Calculated properties

1. Pt4S (P-421c): r2SCAN density of states within about 0.2 eV of the Fermi level 0.446 states/eV per atom
2. AgInSe2 (R-3m): PET-MAD-S 1.6 (machine-learned potential) volume 22 Å³/atom [experiment: AgInSe2 (I-42d): volume = 27.00 Å³/atom (diffraction)]
3. Sc2SiO5 (Pnma, No. 62): PBEsol formation energy -3.3 eV/atom
4. C8H18N2S4 (C2/m): r2SCAN+rVV10 (remark: doubtful: it includes the strain energy of another functional's geometry) formation energy -0.2 eV/atom
5. Nb5CuAl4 (P4/mmm, No. 123): SevenNet-l3i5 (machine-learned potential) bulk modulus 154 GPa
6. CuGeF4 (C2/c, No. 15), under 3 GPa: PBEsol+DMFT largest lasting moment of a d shell in the paramagnet 0.971 μB, largest instantaneous moment of a d shell 0.989 μB
7. C12H12N2Te2 (P-1, No. 2), under 6 GPa: r2SCAN+D3(BJ) lattice constant a 6.335 Å, lattice constant b 6.717 Å, lattice constant c 7.214 Å, density 2.925 g/cm³, mean distance to the nearest neighbour 1.211 Å, shortest distance from N to its first shell of neighbours 1.331 Å
8. Ru2Ni2Ge3Si (Pm): LDA volume 13 Å³/atom
9. NbSn2 (Fddd), at 4 GPa: r2SCAN lattice constant a 5.616 Å, lattice constant b 9.783 Å, lattice constant c 18.98 Å, density 8.414 g/cm³, mean distance to the nearest neighbour 2.862 Å, shortest distance from Sn to its first shell of neighbours 2.839 Å [experiment: NbSn2 (Fddd): a = 5.648, b = 9.86, c = 19.127 Å (diffraction, on the paper's own axes); NbSn2 (Fddd) at ambient pressure: density = 8.08 g/cm³]
10. rosiaite-type NiSb2O6, under 1.5 GPa: r2SCAN change in volume -1.037 %
11. Al2SiSe (R-3m, No. 166): r2SCAN density of states within about 0.2 eV of the Fermi level 0.281 states/eV per atom, mean Fermi velocity 9.196 10⁵ m/s
12. SiO2 (P1): r2SCAN electron effective mass 0.58 m_e [experiment: SiO2 (amorphous): electron mass = 0.5 m_e (film, tunnelling effective mass, thermally grown thin oxide, Fowler-Nordheim tunnelling)]